DFT results

Formula; Space group; Case; experimental value; Theory; Remark; Result
tetragonal zinc cyanamide (ZnCN2); I-42d; -1% [110] uniaxial strain; unstrained ZnCN2 (I-42d): volume 13.16 Å³/atom (293 K, diffraction); PBEsol; -; volume per atom 12.9 Å³/atom
cubic Mn-Ir compound Mn3Ir; Pm-3n; -; -; r2SCAN; "not the ground state; without LO-TO splitting"; highest-frequency Γ mode without LO–TO splitting 373 1/cm
orthorhombic hafnium niobium nitride (Hf3NbN4); Pmm2; -; -; PBEsol; -; elastic-constant Debye temperature TD 533.4 K
rhombohedral LaZnPO; R-3m; -4.5% strain along [11-20], no Poisson relaxation; -; MACE-MPA-0 (machine-learned potential); -; "strain energy per atom 20.86 meV/atom; uniaxial stress (tension positive) -8.308 GPa"
Cd2PbSTe2; P3m1; -; -; MS-PBEl; -; enthalpy of formation -0.36 eV/atom
cubic CaHe2TiF6; Fm-3m; -; -; r2SCAN; doubtful; electron band mass 4.85 m_e
trigonal HfMoSi2C4; P3m1; +1% equibiaxial strain in (0001); -; HSE03; -; volume per atom 12.4 Å³/atom
tetragonal beryllium zinc telluride (BeZnTe2); I-42d; -; -; PET-MAD-S 1.6+D3(BJ) (machine-learned potential); -; bulk modulus B0 53 GPa
trigonal ordered Ga0.25Al0.75As; P3m1; -; -; r2SCAN; -; static εr 10.9
cubic Cs2LiSbBr6; Fm-3m; -; -; HSE06; -; "density ρ 4.182 g cm⁻³; avg. NN distance rNN 3.017 angstrom; lattice parameter a 11.15 angstrom; ⟨d⟩ from the Sb site to its 6 NNs 2.794 angstrom"
NaGaGeO4; I-4; -; -; DD-PBE0; -; calculated minimum vertical band gap 6.948 eV
cubic Hf-Ta-Nb-Ir compound HfTaNbIr; F-43m; -; -; r2SCAN; -; volume per atom 17.3 Å³/atom
cubic Cs2NaAlF6; Fm-3m; -2% biaxial strain in the (001) plane; -; HSE06; without LO-TO splitting; highest-frequency Γ mode without LO–TO splitting 531 1/cm
monoclinic W2Nb2S4Te3Se; Pm; -; -; HSE06; doubtful: it includes the strain energy of another functional's geometry; enthalpy of formation -0.68 eV/atom
monoclinic TlBr2I; C2/m; -; -; rVV10; -; volume per atom 36.3 Å³/atom
orthorhombic cesium mercury iodide (Cs2HgI); Cmcm; same cell size and shape as Cs2HgBr; -; PET-OMat-S (machine-learned potential); without LO-TO splitting; highest-frequency Γ mode without LO–TO splitting 79 1/cm
trigonal tin platinum sulfide (SnPtS4); P-3m1; -; -; PET-OMat-S+D3(BJ) (machine-learned potential); without LO-TO splitting; highest-frequency Γ mode without LO–TO splitting 348 1/cm
orthorhombic La-Tl-In compound La6Tl3In; Pmm2; -; -; r2SCAN; -; "density of states N(E) averaged over approximately EF ± 0.4 eV 0.934 states/eV per atom; ω_max(Γ) of the simulation cell 127.5 1/cm; ΔH_mix relative to La3In2 (Immm) and La3Tl2 (Immm) 1.587 meV/atom"
KNa4CuO2Se; P4/mmm; +3% uniaxial strain along [001], other dimensions held; -; r2SCAN; -; "avg. NN distance rNN 2.302 angstrom; shortest bond length from Cu to its first coordination sphere 1.796 angstrom; longest Cu–neighbour distance in the first coordination sphere 1.796 angstrom"
orthorhombic Mn2B2Si; Cmmm; -0.8% equibiaxial strain in (001); -; HSE06; without LO-TO splitting; highest-frequency Γ mode without LO–TO splitting 988 1/cm
trigonal lead zirconium tin oxide (Pb3Zr2SnO9); P3m1; -; -; SevenNet-0+D3(BJ) (machine-learned potential); -; "C44 22.50 GPa; ν_VRH 0.351; speed of sound (longitudinal, polycrystalline) 4.725 km/s; polycrystalline shear wave velocity 2.264 km/s; elastic-constant Debye temperature TD 310.1 K"
monoclinic sodium lithium magnesium iodide (NaLiMg2I6); Cm; -; -; PBEsol; -; "reciprocal of the direction-averaged inverse hole effective mass 2.083 m_e; polycrystalline shear modulus in the Voigt-Reuss-Hill approximation 5.25 GPa; Young's modulus (Voigt–Reuss–Hill average) 13.97 GPa; ν_VRH 0.330; speed of sound (longitudinal, polycrystalline) 2.320 km/s"
tetragonal Ba-Sr-Mg compound Ba2SrMg; P4/mmm; -; -; PET-MAD-S 1.6 (machine-learned potential); -; volume per atom 51.7 Å³/atom
hexagonal titanium platinum germanide (TiPtGe); P-6m2; -; -; OFR2; -; enthalpy of formation -0.77 eV/atom